First-principles data

According to r2SCAN+rVV10, intermetallic Ba4RhAu in C2/c, monoclinic has a mean Bader basin volume (Ba) of 43.3 Å³, a mean Bader basin volume (Rh) of 42.1 Å³ and a mean Bader basin volume (Au) of 45.9 Å³.
According to DFT (r2SCAN), HfZrSi2 in Pmc21 has an interband ε2 (0.5 eV) of 62, an interband ε2 (0.75 eV) of 48, an interband ε2 (1 eV) of 39, an interband ε2 (1.25 eV) of 31, an interband ε2 (1.5 eV) of 27 and an interband ε2 (2 eV) of 19.
At the hybrid DFT (HSE06) level, AuSbSe in Cm, monoclinic shows a calculated band gap with spin-orbit coupling of 0.00 eV.
According to r2SCAN+U, KNi4(PO4)3 in Pnnm, orthorhombic has a volume of 11.9 Å³/atom. Experimentally, it has a volume of 11.83 Å³/atom (diffraction).
At the DFT (r2SCAN) level, intermetallic Fe2Ni9Ir in P4/mmm, tetragonal (remark: metallic, and in good metals electrons carry most of the heat) shows a bulk over shear modulus of 2.23, a longitudinal sound speed of 5.84 km/s, a transverse sound speed of 3.09 km/s, a mean sound speed of 3.46 km/s, a Debye temperature of 461 K and a minimum lattice thermal conductivity of 1.3 W/(m K).
According to DFT (r2SCAN), intermetallic NiPtCuIn in F-43m, cubic has a nearest neighbours (Ni–In) of 2.64 Å and a nearest neighbours (Pt–Cu) of 2.64 Å.
At the r2SCAN+rVV10 level, Y4PTe3 in I4/mmm, tetragonal shows a width of hyperbolic range of 0.09 eV and a mean interband ε2 from 800 to 2500 nm of 13.
According to r2SCAN+rVV10, Ba2In2Sb3 in C2/m has a states at the Fermi level per eV per atom of its element (Ba 5d) of 0.11, a states at the Fermi level per eV per atom of its element (In 5s) of 0.11, a states at the Fermi level per eV per atom of its element (In 5p) of 0.076, a states at the Fermi level per eV per atom of its element (Sb 5s) of 0.017 and a states at the Fermi level per eV per atom of its element (Sb 5p) of 0.17.
At the DFT (r2SCAN) level, Ti3PtN (titanium platinum nitride) in Imma, orthorhombic shows a colour CIELAB (L*) of 75, a colour CIELAB (a*) of 2, a colour CIELAB (b*) of 4 and a colour CIELAB (C*) of 5.
At the DFT (r2SCAN) level, Sr2Sc4As3O2 in I4/mmm, tetragonal shows a unscreened plasma energy of free electrons of 2.51 eV, a least unscreened plasma energy over polarisations of 0.87 eV, a lowest plasmon of 15.04 eV, a sunlight absorbed by an opaque piece of 67 %, a daylight through a 10 nm film of 69 % and a width of hyperbolic range of 0.00 eV.
At the DFT (r2SCAN) level, intermetallic MnFe3Ga2 in C2/c, monoclinic shows a field gradient Vzz (Mn) of -0.81 ×10²¹ V/m², a field gradient's asymmetry (Mn) of 0.57, a quadrupole coupling size (Mn) of 6.49 MHz and a highest NQR line (Mn) of 1.85 MHz.
At the r2SCAN+rVV10 level, C5H9N2O8Tm in C2221, orthorhombic shows an electrons per atom (filled shells, C 2p) of 2.0, a band centre from the valence band top (filled shells, C 2p) of -5.56 eV, an electrons per atom (filled shells, O 2p) of 4.7 and a band centre from the valence band top (filled shells, O 2p) of -2.65 eV.
At the DFT (r2SCAN) level, CuAlSi (copper aluminum silicide) in F-43m, cubic shows a mean Bader charge (Cu) of -1.51 e, a mean Bader charge (Al) of 1.95 e and a mean Bader charge (Si) of -0.44 e.
At the r2SCAN+rVV10 level, LaScAs (lanthanum scandium arsenide) in P4/nmm, tetragonal shows an absorption of a small sphere in water (400 to 700 nm) of 15 μm²/μm³ and an absorption of a small sphere in water (700 to 1350 nm) of 7.7 μm²/μm³.
According to hybrid DFT (HSE06), CsKTl2F4 (cesium potassium thallium fluoride) in P2/m, monoclinic has a calculated band gap of 4.05 eV.
According to DFT (r2SCAN), Cs2Tl4O7 (cesium thallium oxide) in P-31m, trigonal has a distance to the next valence band of 0.00 eV.
According to r2SCAN+U, BaLa7Mn8O24 (barium lanthanum manganese oxide) in Pm-3m, cubic has an energy of formation of -2.93 eV/atom.
At the DFT (r2SCAN) level, intermetallic La3IrGa in C2/m, monoclinic shows a plasma frequency of 2.20 eV, a rms Fermi velocity of 2.38 ×10⁵ m/s, a resistivity times mean free path of 26.4 ×10⁻¹⁶ Ω m², a lowest plasma frequency of 1.89 eV, a highest plasma frequency of 2.38 eV and a resistivity times mean free path along best axis of 23.9 ×10⁻¹⁶ Ω m².
At the hybrid DFT (HSE06) level, Mg14ZnCoO16 (magnesium zinc cobalt oxide) in P4/mmm, tetragonal shows a calculated band gap of 4.67 eV.
According to r2SCAN+rVV10, Sn4Sb3Se in Cmmm, orthorhombic has a colour CIELAB (L*) of 90, a colour CIELAB (a*) of -1, a colour CIELAB (b*) of -2 and a colour CIELAB (C*) of 2.
According to DFT (r2SCAN), intermetallic BaAg2Al5 in Immm, orthorhombic has a states at the Fermi level of 0.30 per eV per atom.
According to DFT (r2SCAN), intermetallic SrLaIn6 in P4/mmm, tetragonal has a unscreened plasma energy of free electrons of 5.73 eV, a least unscreened plasma energy over polarisations of 5.68 eV, a lowest plasmon of 11.58 eV, a plasmonic quality −ε1/ε2 at 633 nm of 1.2, a sunlight absorbed by an opaque piece of 24 % and a daylight through a 10 nm film of 24 %.
At the GW (G0W0 from r2SCAN) level, Ag2InBSe4 in I-4 shows a calculated band gap of 1.56 eV.
At the hybrid DFT (HSE06) level, cubic antiperovskite Ca3BiN shows a calculated band gap of 1.05 eV.